Computed values

Q: What does LDA give for CaPd2Ge2 in I4/mmm?
A: The cell volume per atom is 17.8 Å³/atom.

Task: estimate the HSEsol result for BeTe in F-43m (+1.2% biaxial strain in the (110) plane).
Answer: theoretical E_gap 2.48 eV
As measured, unstrained BeTe (zinc blende, F-43m) has a band gap of 2.8 eV (300 K, indirect, optical reflection).

Q: What does PET-MAD-S 1.6+D3(BJ) (machine-learned potential) give for delafossite AgInO2 in R-3m (-0.5% biaxial strain in the (0001) plane)?
A: The cell volume per atom is 14.5 Å³/atom.
Measurements on unstrained AgInO2 (R-3m) find a volume of 14.63 Å³/atom (diffraction).

Q: What does LDA give for LaCu2 in P6/mmm?
A: The bulk modulus B0 is 83 GPa.

Task: estimate the PET-MAD-S 1.6 (machine-learned potential) result for ordered Nb0.5Ta0.5Mo in Fm-3m.
Answer: lowest zone-center optical phonon frequency (negative if imaginary) 161.9 cm⁻¹

Q: What does PET-OMAD-S (machine-learned potential) give for WV2Ru in Fm-3m (remark: without LO-TO splitting)?
A: The highest Γ-point phonon frequency is 267 cm⁻¹.

Task: estimate the PET-OMAD-S (machine-learned potential) result for MoP in P-6m2 (at 4 GPa).
Answer: cell volume per atom 13.8 Å³/atom
In experiments on MoP (P-6m2) at ambient pressure, the volume is 14.35 Å³/atom (diffraction).

Q: What does PBEsol give for ZnO?
A: The theoretical direct gap Eg,dir is 0.681 eV.
Experimentally, it has a band gap of 3.4 eV (wurtzite, 300 K).

Task: estimate the GLLB-SC result for LiF (remark: doubtful: the pseudopotential, basis or grid may have caused an error).
Answer: hole conductivity effective mass (directional harmonic mean) 1.481 m₀

Q: What does LDA give for CdCN2 in R-3m?
A: The theoretical E_gap is 2.15 eV.

Q: What does PBE0@PBE give for MgPbSe2 in R-3m?
A: The theoretical E_gap is 1.70 eV.

Task: estimate the PBEsol result for B2 RuAl (+2.4% biaxial (001) strain at constant perpendicular cell length).
Answer: lowest zone-center optical phonon frequency (negative if imaginary) 288.9 cm⁻¹, basal-plane ρe-ph at room temperature 8.091 μΩ·cm, ρph(300 K) along c 7.936 μΩ·cm, λe-ph 0.399 and electron mean free path λ (300 K) 7.619 nm
Experimentally, unstrained RuAl (Pm-3m) has a resistivity of 14.3 μΩ cm (polycrystal, 300 K, van der Pauw).

Q: What does PBEsol give for InGaAlP3 in P3m1?
A: The lattice constant a is 3.952 angstrom, the cell length c is 9.725 angstrom, the theoretical density is 3.844 g/cc and the avg. NN distance rNN is 2.387 angstrom.

Task: estimate the EAM (force field) result for TiAl in P-3m1 (remark: doubtful: it relaxed to a cell whose proportions differ from the given one's by over 8%; without LO-TO splitting).
Answer: highest Γ-point phonon frequency 274 cm⁻¹

Q: What does PET-OMAD-S (machine-learned potential) give for chalcopyrite AgAlS2 in I-42d (remark: without LO-TO splitting)?
A: The highest Γ-point phonon frequency is 432 cm⁻¹.

Q: What does PBEsol give for C54 TiSi2 in Fddd (2 GPa)?
A: The λe-ph is 0.265 and the electron mean free path λ (300 K) is 12.88 nm.

Task: estimate the PET-OMAD-S+D3(BJ) (machine-learned potential) result for LiC in Immm (-0.8% biaxial strain in the (001) plane).
Answer: cell volume per atom 10.7 Å³/atom
Experimentally, unstrained LiC (Immm) has a volume of 11.99 Å³/atom (diffraction).

Q: What does r²SCAN give for TiNbAl2 in I-4m2?
A: The DOS near EF (about ±0.2 eV) is 0.632 states/eV per atom, the mean Fermi velocity ⟨vF⟩ is 3.550 10⁵ m/s, the orientationally averaged unscreened plasma frequency is 3.939 eV, the ωp (basal plane) is 3.609 eV, the ωp ∥ c is 4.528 eV and the directionally averaged resistivity–mean free path product is 13.37 10⁻¹⁶ Ω m².

Task: estimate the PBEsol result for cubic Rb2GeF6.
Answer: lowest zone-center optical phonon frequency (negative if imaginary) 51.41 cm⁻¹

Task: estimate the PET-OMat-S (machine-learned potential) result for AuCu3-type YIn3 (-4.5% isotropic strain within the (001) plane).
Answer: strain energy 24.90 meV per atom and average in-plane stress (tensile positive) -4.220 GPa

Task: estimate the PBEsol result for Ni2Si in I4/mmm (lattice parameters set to Pt2Si values).
Answer: avg. NN distance rNN 2.464 angstrom and ⟨dNN⟩ (Ni site, 10-fold coordination) 2.691 angstrom

Task: estimate the PBEsol result for ZrVC2 in P4/mmm (remark: without LO-TO splitting).
Answer: highest Γ-point phonon frequency 736 cm⁻¹

Q: What does r²SCAN give for Ru2Pt in P-3m1?
A: The DOS near EF (about ±0.2 eV) is 0.995 states/eV per atom and the mean Fermi velocity ⟨vF⟩ is 5.430 10⁵ m/s.

Task: estimate the PET-MAD-S 1.6 (machine-learned potential) result for InN.
Answer: cell volume per atom 15.5 Å³/atom
Experimentally, it has a volume of 15.39 Å³/atom (diffraction).